Calculated properties

Zr substituting for Mo (Zr<sub>Mo</sub>) in wolframite-type magnesium molybdate in P2/c, monoclinic (12.5% Zr substitution) was studied in HSE06, where its lattice constant a equals 4.703 Å, its lattice constant b equals 5.720 Å, its lattice constant c equals 4.928 Å, its mean distance from the doped site to its 4 nearest neighbours equals 2.026 Å and its change in volume per atom equals 1.807 %. the (110) LaTa<sub>2</sub>Ru<sub>3</sub> surface in P4/mmm, tetragonal (d<sub>slab</sub> = 4.4 Å) was studied in r²SCAN, where its work function equals 3.76 eV. Mn substituting for Fe (Mn<sub>Fe</sub>) in double perovskite Ca<sub>2</sub>FeSbO<sub>6</sub> (site fraction 1/4) was studied in HSE06 (remark: not the ground state), where its lattice constant a equals 5.440 Å, its lattice constant b equals 5.573 Å, its lattice constant c equals 9.407 Å, its mean distance from the doped site to its 6 nearest neighbours equals 2.018 Å and its change in volume per atom equals -0.099 %. ordered Nb<sub>5</sub>Mo<sub>0.5</sub>W<sub>0.5</sub>Sn<sub>2</sub> in I-42m, tetragonal was studied in PET-OMAD-S (machine-learned potential), where its shear modulus (Hill average) equals 61.56 GPa, its Young's modulus (Hill average) equals 164.4 GPa, its highest zone-centre vibration of the computed cell equals 224.8 cm⁻¹, its energy of mixing from Nb5MoSn2 and Nb5WSn2 in the P-4m2 structure equals -0.026 meV/atom, its Poisson's ratio (Hill average) equals 0.335 and its longitudinal speed of sound in a polycrystal equals 5.038 km/s. Within HSE03, Ta substituting for Zr (Ta<sub>Zr</sub>) (next to 4 Al, 4 Pd and 4 Zr) in Zr<sub>3</sub>Pd<sub>2</sub>Al in P4/mmm, tetragonal (site fraction 1/12) is found to have a density of states within about 0.4 eV of the Fermi level of 0.763 states/eV per atom. the (10-10) hexagonal cadmium telluride surface (d<sub>slab</sub> = 11.9 Å) was studied in LDA, where its electron affinity equals 4.27 eV. Measurements on CdTe (cubic, F-43m) find an electron affinity of 4.28 eV. Within AM05, a (10-10) film of La<sub>3</sub>In<sub>2</sub>Ge (film thickness ~9 Å, plane indexed on the ordered lattice, Al replacing the outermost In atoms) is found to have a work function of 2.44 eV. Mg substituting for Cu (Mg<sub>Cu</sub>) in KCuH<sub>2</sub> in I-42d, tetragonal (site fraction 1/8) was studied in PBEsol, where its substitution energy equals 1.30 eV. Vanadium substituting for Ta (3-fold site) in Ta<sub>3</sub>AlC<sub>2</sub> MAX phase (site fraction 1/24) was studied in r2SCAN+SOC, where its density of states within about 0.4 eV of the Fermi level equals 0.200 states/eV per atom. Within r2SCAN+SOC, a neutral Ga-site vacancy (V<sub>Ga</sub>) in Zr<sub>4</sub>IrGa in P4/mcc, tetragonal (24 atoms/cell) is found to have a density of states within about 0.4 eV of the Fermi level of 1.122 states/eV per atom. Within PET-OMat-S (machine-learned potential), the (11-20) NbWSi<sub>2</sub>C<sub>4</sub> surface in P3m1, trigonal (d<sub>slab</sub> = 7.8 Å) is found to have a surface energy of 1.84 J/m². Within r²SCAN, a neutral Sc-on-Ir antisite (Sc<sub>Ir</sub>) in Sc<sub>2</sub>Fe<sub>3</sub>Ir in R-3m, rhombohedral (24 atoms/cell) is found to have a density of states within about 0.4 eV of the Fermi level of 0.576 states/eV per atom, a spin polarisation near the Fermi level of -21.03 %, a net spin moment of the cell of 21.86 μB and a largest spin moment on one atom of 2.677 μB. Bi substituting for Ta in TaWN2 in Cmc21 (1 in 8) was studied in TM, where its density of states within about 0.4 eV of the Fermi level equals 0.365 states/eV per atom. Within r2SCAN+D3(BJ), a neutral Ti-site vacancy (V<sub>Ti</sub>) in Hf<sub>2</sub>TiTe<sub>6</sub> in P-3m1, trigonal (36 atoms/cell) (remark: doubtful: the average over energy may be far from the value at the Fermi level itself, and can even change the other way) is found to have a density of states within about 0.4 eV of the Fermi level of 0.297 states/eV per atom. A neutral La self-interstitial (La<sub>i</sub>) in La<sub>8</sub>SiSb<sub>5</sub> in I-4, tetragonal (28 atoms/cell) was studied in PBEsol, where its density of states within about 0.4 eV of the Fermi level equals 0.854 states/eV per atom. Within r²SCAN, ordered CdSe<sub>0.25</sub>S<sub>0.75</sub> in Amm2, orthorhombic is found to have a bulk modulus of 59 GPa. Within HSE06, LiScTi<sub>2</sub>O<sub>6</sub> in Pmc2<sub>1</sub>, orthorhombic is found to have a theoretical widest gap near the Fermi level of 4.955 eV and a theoretical gap between filled and empty levels of 4.955 eV. Nb<sub>2</sub>Co<sub>3</sub>Al in P6<sub>3</sub>/mmc, hexagonal was studied in optB88-vdW, where its theoretical band gap equals 0.00 eV. Within r²SCAN, a neutral Ge-on-Si antisite (Ge<sub>Si</sub>) (site 1 of 3) in GeSi<sub>3</sub>C in R-3m, rhombohedral (40 atoms/cell) is found to have a mean outward shift of the defect site's first shell of neighbours of 0.029 Å and a largest shift of a host atom of 0.041 Å. Within PBEsol, Ga<sub>13</sub>Si<sub>2</sub>Al<sub>5</sub>B<sub>5</sub>As<sub>25</sub> in P1, triclinic (near pair) (remark: doubtful) is found to have an interaction energy of the pair (negative for attraction) of 0.272 eV. A neutral Se-on-Te antisite (site 1 of 2) in Hf4SSe5Te2 in P3m1 (36-atom cell) was studied in HSE06+D3(BJ), where its density of states within about 0.4 eV of the Fermi level equals 0.095 states/eV per atom. A (001) film of Ca<sub>4</sub>PtAu (film thickness ~11 Å, plane indexed on the ordered lattice, Eu replacing the outermost Ca atoms) was studied in PBEsol, where its mean distance to the nearest neighbour equals 2.876 Å, its height between the outermost atoms equals 9.575 Å and its distance from a replaced site to the nearest atom of the rest of the film equals 2.833 Å. the (010) RaAg<sub>2</sub>SnSe<sub>4</sub> surface in I222, orthorhombic (d<sub>slab</sub> = 11.3 Å) was studied in r²SCAN, where its theoretical band gap equals 1.42 eV. Within LDA, the (100) Hf<sub>2</sub>Te<sub>3</sub> surface in P2<sub>1</sub>/m, monoclinic (d<sub>slab</sub> = 13.9 Å) (remark: doubtful) is found to have a density of states within about 0.2 eV of the Fermi level of 0.334 states/eV per atom. Zn substituting for Au (Zn<sub>Au</sub>) (site 1 of 3) in La<sub>2</sub>Au<sub>4</sub>Al<sub>3</sub>Si in P-4m2, tetragonal (site fraction 1/16) was studied in HSE06, where its density of states within about 0.4 eV of the Fermi level equals 0.382 states/eV per atom. Within optPBE-vdW, W substituting for Cu (W<sub>Cu</sub>) in Cu<sub>3</sub>AsS<sub>4</sub> in P-43m, cubic (site fraction 1/12) is found to have a density of states within about 0.4 eV of the Fermi level of 0.332 states/eV per atom. A neutral O-site vacancy (V<sub>O</sub>) (next to 3 Bi and 1 Pb) in PbBiO<sub>2</sub>F in P2<sub>1</sub>/m, monoclinic (pure-element reservoirs, 30-atom supercell) was studied in LDA (remark: doubtful: it includes the strain energy of another functional's geometry), where its defect formation energy equals 3.69 eV. Within SG4, Pt<sub>2</sub>AuZn<sub>6</sub> in C2/m, monoclinic (remark: doubtful: it includes the strain energy of another functional's geometry) is found to have an energy of formation of -0.34 eV per atom. Ga substituting for Ir (Ga<sub>Ir</sub>) in A15 Nb<sub>3</sub>Ir (25% Ga substitution) was studied in LDA (VWN), where its density of states within about 0.4 eV of the Fermi level equals 0.907 states/eV per atom. Within r²SCAN, Co substituting for Ge (Co<sub>Ge</sub>) in MnGaGe in P4/nmm, tetragonal (site fraction 1/8) is found to have a density of states within about 0.4 eV of the Fermi level of 0.418 states/eV per atom, a spin polarisation near the Fermi level of -15.18 %, a net spin moment of the cell of 27.21 μB and a largest spin moment on one atom of 3.518 μB. the (100) Ba<sub>2</sub>MgB<sub>2</sub>S<sub>6</sub> surface in C2/m, monoclinic (d<sub>slab</sub> = 14.9 Å) was studied in HSE06, where its mean distance to the nearest neighbour equals 2.131 Å, its distance between the film's outermost nuclei equals 14.82 Å and its shortest distance between two atoms equals 1.768 Å. Within HSE03, Lu substituting for Ta in Ba2BiTaO6 in R-3 (1 in 4) is found to have a theoretical widest gap near the Fermi level of 2.571 eV and a theoretical gap between filled and empty levels of 0.000 eV. Experimentally, Ba2BiTaO6 (R-3) has a band gap of 3.2 eV (film, 40 nm, optical absorption).